Within PBEsol, alpha-V2O5 [Pmmn] is found to have a calculated lowest direct band-gap energy E_dir of 1.955 eV. In the lab, it shows a smallest direct gap of 2.3 eV (powder, diffuse reflectance).

Within EAM (force field), L10-ordered FePt (at 10 GPa) is found to have a mean atomic volume of 12.3 Å³ per atom. Measurements on FePt (P4/mmm) at ambient pressure find a volume of 13.80 Å³/atom (diffraction).

lead hafnium fluoride (Pb3HfF10) [Pmmm] was studied in LDA, where its conduction-band effective mass equals 0.43 m_0.

GeSi7C8 [P3m1] was studied in PET-OMat-S (machine-learned potential), where its bulk modulus K equals 205 GPa.

Within PBE, hafnium tantalum carbide (HfTaC2) [P4/mmm] (at 10 GPa) is found to have a relative change in volume ΔV/V0 of -3.262 %.

Na2H3CO4F [P21/m] (+2% biaxial strain in the (010) plane, other dimensions held) was studied in PBEsol (remark: doubtful), where its hole conductivity effective mass (directional harmonic mean) equals 5.955 m_0.

Within MS2, the Pt-Ni compound PtNi3 [Pmmm] (+2.4% uniaxial strain along [010]) (remark: doubtful: the cells may be in different spin or electronic states, so their differences needn't come from the stated change) is found to have a net spin moment of 0.67 μB per atom. Measurements on unstrained Ni0.75Pt0.25 (alloy) find a saturation moment per atom of 0.44 μB.

yttrium tantalum oxide (YTaO4) [P-4m2] was studied in MACE-MPA-0 (machine-learned potential) (remark: without LO-TO splitting), where its ω_max(Γ) equals 655 cm^-1. In experiments on YTaO4 (M fergusonite (monoclinic)), the highest zone-centre phonon is 825 cm⁻¹ (Raman-active modes only, Raman spectroscopy).